Compound, Space group, System, Method, Volume [Å³ per atom], measured
triclinic Be₂Al₂Si₂P₅N, No. 1, -2.4% strain applied along the [100] axis, PBEsol, 15.6, -
La2Sc2Sn2N, I4/mmm, -, r2SCAN, 24.6, -
monoclinic GaSb₂BP₄, No. 6, -, PET-OMat-S (machine-learned potential), 23.0, -
L12 PtNi3, Pm-3m, +1% biaxial strain in the (110) plane, PET-OMat-S (machine-learned potential), 12.3, -
tetragonal Ti₂Sn, No. 139, -, rev-vdW-DF2, 18.6, Ti2Sn (P63/mmc): volume = 17.81 Å³/atom (diffraction)
monoclinic ordered GaAlTe₁.₅S₁.₅, No. 8, -, rVV10, 25.2, -
tetragonal Ta₃Cr, No. 123, (100) plane strained biaxially by +1%, PET-OMat-S (machine-learned potential), 16.8, -
alpha-cesium antimony chloride, No. 164, -, MACE-MPA-0+D3(BJ) (machine-learned potential), 33.5, Cs3Sb2Cl9 (P321): volume = 33.68 Å³/atom (diffraction)
triclinic In₃BiSb₄O₁₂, No. 1, -, r2SCAN, 17.9, -
rhombohedral YCd₂SbO₆, No. 146, -, PBEsol, 13.1, -
tetragonal Mg₂ZnO₃, No. 139, +1.6% strain applied along the [001] axis, r2SCAN, 9.5, -
tetragonal ordered In₀.₂₅Ga₀.₅Al₀.₂₅P, No. 111, -, PET-OMat-S (machine-learned potential), 22.2, -
trigonal LaAgCdSb₂, No. 156, at 4 gigapascals, PBEsol, 25.9, -
ZnCdO2, P4/mmm, +2.4% uniaxial strain along [001], PBEsol+U, 11.4, -
trigonal LaMn₂O₆, No. 162, -, HSE06, 12.1, -
tetragonal LaRu₂Si₂N, No. 139, +3% strain applied along the [110] axis, r²SCAN+SOC, 16.2, -
rhombohedral ordered GaTe₀.₂₅Se₀.₂₅S₀.₅, No. 160, -, r²SCAN+D3(BJ), 24.4, -
monoclinic Mg₁₀GdY, No. 12, -, HSE06, 24.8, -
Hf2N2S, I4/mmm, -, LC-ωPBE, 19.5, -
cubic VPtAl, No. 216, -, BEEF-vdW, 17.1, -
chalcopyrite silver aluminum sulfide, -, -, OFR2, 20.8, volume = 20.80 Å³/atom (diffraction)
rhombohedral SrZrN₂, No. 166, (0001) plane strained biaxially by +3.6%, HSE06, 15.3, -
orthorhombic ordered Cd₀.₄Zn₀.₆S₀.₆Se₀.₄, No. 44, (010) plane strained biaxially by +2%, r2SCAN, 23.6, -
monoclinic Hf₂ZrS₆, No. 8, +2% strain applied along the [100] axis, r²SCAN+D3(BJ)-ATM+SOC, 22.4, -